Computed values

BiNiF6 (R-3), Mn substituting for Ni, 1 in 4 / DFT (r2SCAN) / density of states within about 0.4 eV of the Fermi energy: 0.365 states/eV per atom / spin polarization near the Fermi level: -19.52 %
monoclinic RuCu4Al5 (#8), neutral Ru antisite on the Al site (next to 5 Al, 5 Cu and 1 Ru), 30-atom cell, chemical potentials of the pure elements / DFT-PBEsol / formation energy E_f: 1.7 eV
IrRhCoAl3 (P4mm) / hybrid DFT (HSE06) / density of states within about 0.4 eV of the Fermi energy: 0.171 states/eV per atom / spin polarization near the Fermi level: 21.49 % / largest on-site spin moment: 1.321 μ_B
WMoGeSi3 (Cmcm), (010) surface, 4.0 Å film / HISS / theoretical band gap: 0.0 eV
monoclinic SnSi7 (#11), Al dopant on a Sn site, 1 out of 8 / rVV10 / density of states within about 0.4 eV of the Fermi energy: 0.132 states/eV per atom
monoclinic Y2Sc2In3N7 (#12), neutral Y vacancy, cell size N_atoms = 42 / DFT (r2SCAN) / mean outward NN displacement Δr around the defect: 0.169 angstrom / maximum host-atom displacement: 0.189 angstrom
Ba2ThAg2Se5 (C2/m) / DFT-PBEsol / theoretical band gap: 0.9 eV
Heusler FeCo2Ge (Fm-3m), Ru substituting for Ge, 1 in 8 / DFT-PBEsol / density of states within about 0.4 eV of the Fermi energy: 0.926 states/eV per atom / spin polarization near the Fermi level: -47.96 % / cell spin magnetic moment: 41.45 μ_B / largest on-site spin moment: 2.754 μ_B
tetragonal AlN (110) surface (#136), film thickness 9.4 Å / DFT-PBEsol / theoretical E_g (direct): 2.341 eV; vs experimental value: AlN (F-43m): smallest direct gap = 5.93 eV (film, spectroscopic ellipsometry)
tetragonal CaRh2Ge2 (100) surface (#129), film thickness 4.2 Å / PET-OMat-S (machine-learned potential) / surface formation energy: 1.1 J m-2
RhIn2, (10-10) film, film thickness ~13 Å / hybrid DFT (HSE06) / WF: 4.1 eV
SrTe3 (P-421m), (100) surface, 3.9 Å film / PBEsol+D3(BJ) / theoretical band gap: 0.5 eV
trigonal LaScPt2Ge2 (11-20) surface (#164), film thickness 8.7 Å / DFT-PBEsol / surface formation energy: 1.6 J m-2
cubic RuPdAs (#216) / DFT-PBEsol / mean atomic volume: 16 Å³/atom
trigonal Mg3Nb6O11 (#164), Cr dopant on a Mg site (6-fold site), 1 out of 6 / DD-RSH-CAM (remark: doubtful) / cell spin magnetic moment: 2 μ_B
InSb-I, Mo dopant on an In site, 1 out of 16 / mBEEF (remark: doubtful: it includes the strain energy of another functional's geometry) / substitution energy: 3.0 eV